DFT results

vdW-DF-cx run on FeNiBr4, 2D sheet finished: density of electronic states g(E) within roughly 0.2 eV on either side of the Fermi level = 0.784 states/eV per atom, spin polarization near the Fermi level = -99.99 %, largest local spin magnetic moment μ_spin = 3.581 Bohr magnetons
MACE-MPA-0 (machine-learned potential) run on YGaO3 (R3c) finished: formation energy per atom = -2.80 eV/atom
DFT-r2SCAN run on HfZrSe3Te, 2D sheet, both in-plane lattice constants changed by +0.5% finished: calculated direct band gap = 0.226 eV
DFT-PBEsol run on SnSi2O6 (C2) finished: wavenumber of the lowest-lying optical phonon at the Brillouin zone centre (negative if imaginary) = 111.7 cm-1, relative permittivity εr (electronic contribution, averaged over directions) = 2.827, orientationally averaged refractive index in the long-wavelength limit = 1.681
optB88-vdW run on ZnAlC (F-43m) finished: volume = 12.5 Å³/atom
DFT-PBEsol run on Al4PAs3 (R3m) finished: formation energy per atom = -0.46 eV/atom
DFT-PBEsol run on cubic rubidium trifluorocadmate finished: total (electronic + ionic) dielectric constant = 17.6
DFT-PBE run on K2CaNI (P4/mmm) finished: modulus of rigidity (Hill average) = 13.99 GPa, modulus of elasticity (Hill average) = 34.16 GPa, elastic stiffness c11 = 31.33 GPa, elastic stiffness c12 = 4.38 GPa, elastic stiffness c13 = 12.66 GPa, elastic stiffness c33 = 87.88 GPa
DFT-PBEsol run on TiHfCN (P4/mmm), -0.8% [001] uniaxial strain finished: mean ε_trans = 0.138 %
MACE-MPA-0 (machine-learned potential) run on W3Ni (Pm-3m) finished: formation energy per atom = 0.14 eV/atom
MACE-MPA-0 (machine-learned potential) run on Ti2SC (P63/mmc) finished: volume = 12.6 Å³/atom [observed: volume 12.49 Å³/atom (diffraction)]
DFT (LDA) run on Sb4SeTe5 (C2/m), -1% [100] uniaxial strain finished: cell parameter a = 19.52 angstrom, b-axis length = 4.220 angstrom, c-axis lattice parameter = 7.312 angstrom, density ρ = 6.689 g cm⁻³, mean nearest-neighbour (NN) spacing = 2.993 angstrom, minimum first-shell coordination distance d_min of Te = 2.977 angstrom
PBE+U run on YBiMn2O7 (Imma) finished: total magnetic moment per atom = 0.55 μB per atom
PBE+U run on Tl3Cr2SbO6 (C2/m) finished: total magnetic moment per atom = 0.00 μB per atom
DFT-r2SCAN run on Mn2Zr2O7 (Ima2) finished: largest local spin magnetic moment μ_spin = 4.560 Bohr magnetons
PET-OMat-S (machine-learned potential) run on HfZr3O8 (Pmm2), +2% biaxial strain parallel to (010) finished: strain energy per atom = 6.900 meV atom⁻¹, mean in-plane stress (negative in compression) = 4.462 GPa